First-principles data

Crystal; Symmetry; Case; measured; Functional; Result
ScZrFe₂RuAl; Cmc2₁, No. 36; -; -; r2SCAN meta-GGA; bulk modulus B0 136 GPa
CoHPO₃·H₂O; Pca2₁, No. 29; -; volume 10.02 Å³/atom (diffraction); r2SCAN+U+rVV10; average volume per atom 10 A^3/atom
Cu₂HgO₄; Pbcm, No. 57; -; -; r2SCAN meta-GGA; magnetic moment 0.0 μB/atom
TaW₂Pd; P4/nmm, No. 129; -; -; r2SCAN meta-GGA; formation energy per atom -0.2 eV per atom
LiY4ZnSi2; I4/mcm; -; -; r2SCAN meta-GGA; formation energy per atom -0.6 eV per atom
Ba₂LaIn₄B₄N₄; Fmm2, No. 42; -; -; r2SCAN meta-GGA; "rigidity modulus 37 GPa; tensile modulus 92 GPa"
SrCa3Se4; Cmmm; -; -; r2SCAN+rVV10; "density ρ 4.03 g/cm³; energy relative to competing phases 12 meV per atom; energy of cohesion 4.76 eV per atom"
Zr₆Ni₇Sn₆; P3m1, No. 156; (112̄0) face, no spin; -; r2SCAN meta-GGA; WF 4.1 eV
ε-Ag₃Sn; Pmmn, No. 59; -; -; r2SCAN+rVV10; "elongation ratio of the Wulff shape 1.05; Wulff shape flatness 1.01; largest {hkl} Wulff area fraction 24 %; Wulff-shape surface energy Σγ_hkl A_hkl/ΣA_hkl 0.99 J m⁻²; formation energy of a 5 nm nanoparticle 0.144 eV per atom; particle sphericity from the Wulff construction 0.94"
ZrMo2C3; P63/mmc; -; -; DFT-LDA; magnetic moment 0.0 μB/atom
K₄Na₄Tl₃InAl₄F₂₄; P4̄3m, No. 215; -; -; HSE06 hybrid DFT; calculated Eg 5.5 eV
B2 RuAl; -; -; formation enthalpy -120 kJ/mol; GGA-PBEsol; formation energy per atom -0.6 eV per atom